When Cs2 F12 Hf1 Ni3 in R-3m, rhombohedral is calculated with PBE+U, the total magnetic moment per atom is 0.11 Bohr magnetons per atom.
We ran PBE+U on La2NiSnO6 in P21/c and found that its total magnetic moment per atom is 0.20 Bohr magnetons per atom.
When gamma′-tetrairon mononitride in Pm-3m, cubic (spins ferromagnetic) is calculated with PW91, the total magnetic moment per atom is 1.94 Bohr magnetons per atom. As measured, Fe4N (γ', Pm-3m) has a saturation moment per atom of 1.76 μB (low temperature).
We ran PBE+U on Ag1 Co4 Mn3 O12 in Im-3, cubic and found that its total magnetic moment per atom is 0.90 Bohr magnetons per atom.
When Cr1 Rb4 S4 in P-43m, cubic is calculated with DFT (LDA), the total magnetic moment per atom is 0.22 Bohr magnetons per atom.
We ran DFT-PBE on Co1 Ge1 Mn1 Ni1 in F-43m, cubic and found that its total magnetic moment per atom is 1.21 Bohr magnetons per atom. Measurements on Co1 Ge1 Mn1 Ni1 (alloy, Fm-3m) find a saturation moment per atom of 1.025 μB (5 K, magnetisation isotherm to 50 kOe).
When Fe2 Ir1 Pd1 in P4/mmm, tetragonal is calculated with DFT-PBE, the total magnetic moment per atom is 0.00 Bohr magnetons per atom.
We ran AM05 on K1 Li1 Mn3 S6 in C2, monoclinic (at 12 GPa) and found that its total magnetic moment per atom is 0.08 Bohr magnetons per atom.
We ran DFT-PBEsol on Co2 Fe3 Ni1 in P2/m, monoclinic (+2% biaxial strain in the (100) plane) and found that its total magnetic moment per atom is 2.08 Bohr magnetons per atom.
We ran PBE+U on Cu3 Fe1 Mn3 O8 in P-1, triclinic and found that its total magnetic moment per atom is 0.01 Bohr magnetons per atom.
We ran DFT-PBEsol on Al1 La2 Mn1 O6 in P4/mmm, tetragonal (at 10 GPa) (remark: doubtful) and found that its total magnetic moment per atom is 0.34 Bohr magnetons per atom.
When Co1 Fe1 Mn1 Pd1 in Pmmm, orthorhombic is calculated with BLYP, the total magnetic moment per atom is 1.39 Bohr magnetons per atom.
We ran DFT (LDA) on CrAsO4 in Cmcm (remark: not the ground state) and found that its total magnetic moment per atom is 0.50 Bohr magnetons per atom.
We ran DFT-PBE on Co1 Rh1 in P-6m2, hexagonal (-1.2% biaxial strain in the (10-10) plane) and found that its total magnetic moment per atom is 1.20 Bohr magnetons per atom.
We ran DFT-r2SCAN on nickel(II) selenite in Pnma, orthorhombic and found that its total magnetic moment per atom is 0.00 Bohr magnetons per atom.
When Fe1 Li3 Mn4 O8 in P-1, triclinic is calculated with PBE+U, the total magnetic moment per atom is 0.22 Bohr magnetons per atom.